AlN, two-dimensional (2D) nanosheet, uniaxial strain of +1.6% parallel to the shortest primitive vector | PBE0@PBE | calculated minimum direct energy gap 5.490 eV
WC-type MoN | DFT (r2SCAN) | D(E) averaged from about 0.2 eV below to about 0.2 eV above E_F 0.534 states/eV per atom | avg. Fermi velocity v_F 6.425 10⁵ m/s
Fe₃Ni₂ in P4/mmm, tetragonal, +1% biaxial strain parallel to (001) | EAM (force field) (remark: doubtful: it relaxed to a cell whose proportions differ from the given one's by over 8%) | strain energy 0.540 meV per atom | average in-plane stress (σ_xx + σ_yy)/2 (tensile > 0) 0.806 GPa
BaCoF₄ in Cmc2₁, orthorhombic, -0.5% biaxial strain parallel to (001) | DFT-LDA | maximum site-projected spin moment 2.648 Bohr magnetons [experiment: unstrained BaCoF4 (Cmc21): ordered moment = 3.4 μB (for Co, 4.7 K)]
Al2AsP in P-4m2, +1.5% uniaxial strain along [001] | PET-OMAD-S (machine-learned potential) | volume per atom 21.7 Å³ per atom
WMoS₄ in P6̄m2, hexagonal | optB88-vdW | volume per atom 18.4 Å³ per atom
NbO₂ in I4₁/amd, tetragonal | revTPSS (remark: doubtful: it includes the strain energy of another functional's geometry) | relative energy E_rel (reference: C2/m structure) -5.40 meV per atom
MgZnO₂ in C2/m, monoclinic, -3.6% [100] uniaxial strain | PBE+D3 (remark: doubtful) | direction-averaged hole mass m_h (harmonic mean) 0.927 m_0
InGaBi₂ in R3m, rhombohedral, -1.6% biaxial strain parallel to (0001) | PET-MAD-S 1.6 (machine-learned potential) | strain energy 4.613 meV per atom | average in-plane stress (σ_xx + σ_yy)/2 (tensile > 0) -1.325 GPa
PbWSe₄ in P2/m, monoclinic | PET-OMat-S (machine-learned potential) (remark: doubtful: it includes the strain energy of another functional's geometry) | enthalpy of formation -0.21 eV atom⁻¹
Cu3Au-type Pt₃Sn | DFT-LDA | D(E) averaged from about 0.2 eV below to about 0.2 eV above E_F 0.299 states/eV per atom | avg. Fermi velocity v_F 2.976 10⁵ m/s
Zr₄AlPb in P6̄m2, hexagonal | PET-OMAD-S (machine-learned potential) | enthalpy of formation -0.32 eV atom⁻¹
InGaO₃ in R32, rhombohedral, (101̄0) plane strained biaxially by -2.25%, remaining dimensions unchanged | DFT (PBE) | lowest ω_opt(Γ) (< 0 if imaginary) 131.1 cm^-1 | orientationally averaged electronic relative permittivity ε_r,∞ 4.690 | zero-frequency electronic refractive index (directional average) 2.166
ScGaO₃ in P6₃/mmc, hexagonal | rSCAN (remark: doubtful: it includes the strain energy of another functional's geometry) | enthalpy of formation -3.01 eV atom⁻¹
WMoP₂I₂ in P6̄m2, hexagonal | rev-vdW-DF2 | volume per atom 20.3 Å³ per atom
RuIrBr₆ in P3̄1m, trigonal | PBE+D3(BJ) | volume per atom 26.6 Å³ per atom
alpha′-CoFe | DFT-LDA | net spin moment 2.17 μB/atom [experiment: saturation moment per atom = 2.4 μB (nearly complete atomic order)]
Al4C2Ge in R3m, at 6 GPa | DFT (PBE) (remark: doubtful: the k-mesh, or the interpolation on it, may be too coarse) | N(E_F) 0.266 states/eV per atom
CrBr₂ in C2/m, monoclinic | PBE+D3(BJ) (remark: not the ground state) | minimum nearest-neighbour distance for Cr 2.528 angstrom
Na₂CuBiF₆ in P4/mmm, tetragonal | DFT (PBEsol) | enthalpy of formation -2.02 eV atom⁻¹
Ge₃Sc₂Se₃Te₃ in C2/m, monoclinic, +1.6% strain along the [001] axis, no transverse cell relaxation | DFT (PBE) | electron effective mass 0.63 m_0
zinc-blende NbN | revPBE (remark: doubtful: it includes the strain energy of another functional's geometry) | enthalpy of formation -0.62 eV atom⁻¹ [experiment: NbN (phase not stated): formation enthalpy = -56.2 kcal/mol, or -1.22 eV/atom (298 K)]
Ge3Si in P3m1 | DFT (PBEsol) | volume per atom 22.2 Å³ per atom
Ag₃CuPd₂Sn₂ in Pm, monoclinic | DFT (r2SCAN) | enthalpy of formation -0.15 eV atom⁻¹
ScNbO₄ in P4̄m2, tetragonal, at p = 8 GPa | DFT (PBE) | volume per atom 10.4 Å³ per atom
BiSb in Fm3̄m, cubic | rSCAN | volume per atom 32.3 Å³ per atom
alpha-CdSO₄ in Pmn2₁, orthorhombic | MACE-MPA-0 (machine-learned potential) | volume per atom 12.8 Å³ per atom [experiment: volume = 12.12 Å³/atom (diffraction)]
CaZnPI in R3m, rhombohedral | DFT (PBE) | enthalpy of formation -0.97 eV atom⁻¹
PbCP2H5I3 in Amm2 | PBE+D3(BJ) | electron effective mass 0.25 m_0
WMo₃S₆Se₂ in P3m1, trigonal, +4.5% biaxial strain parallel to (0001) | DFT (PBE) | calculated bandgap 0.00 eV
BiSbSe₂Te in P2/m, monoclinic | r²SCAN+D3(BJ) | direction-averaged hole mass m_h (harmonic mean) 0.310 m_0
L11 CuPt, lattice fixed to that of NiPt | DFT (PBEsol) | mean distance to the closest neighbouring atom 2.601 angstrom | average distance from the Cu site to its 12 nearest neighbors 2.639 angstrom